Computed values

| formula | symmetry | system | method | volume per atom [Å³ per atom] | experiment |
|---|---|---|---|---|---|
| CaScAu<sub>2</sub>Ga<sub>2</sub> | P-3m1 | at 8 GPa | DFT (LDA) | 17.5 | - |
| Ca<sub>2</sub>LaTaO<sub>6</sub> | R-3 | at 10 GPa | OFR2 | 13.4 | - |
| B2 PdCu | Pm-3m | - | DFT-PBEsol | 13.0 | volume 13.34 Å³/atom (diffraction) |
| KPN2 | Fd-3m, No. 227 | - | DFT-PBEsol | 12.9 | - |
| chalcopyrite MgSnP<sub>2</sub> | - | uniaxial [110] strain of +1.2% | DFT-PBEsol | 24.9 | - |
| CeSnO4 | P4/mmm | - | DFT-PBEsol | 12.2 | - |
| sphalerite (ZnS) | - | (111) biaxial strain, ε = -0.5% | DFT-r2SCAN | 19.4 | unstrained ZnS (F-43m): volume 19.09 Å³/atom (diffraction) |
| AuSbAs | P3m1 | - | PET-OMAD-S (machine-learned potential) | 21.5 | - |
| AlB<sub>3</sub>AsSb<sub>3</sub> | Pmm2 | - | DFT-HSE06 | 19.2 | - |
| Hf<sub>2</sub>InC MAX phase | - | at 8 GPa | DFT (LDA) | 16.0 | - |
| Rb<sub>2</sub>VF<sub>4</sub> | I4/mmm | (001) biaxial strain, ε = -0.5% | MACE-MPA-0+D3(BJ) (machine-learned potential) | 17.7 | - |
| Ga2AlN2P | Imm2 | +0.8% biaxial strain in the (001) plane | PET-MAD-S 1.6 (machine-learned potential) | 13.8 | - |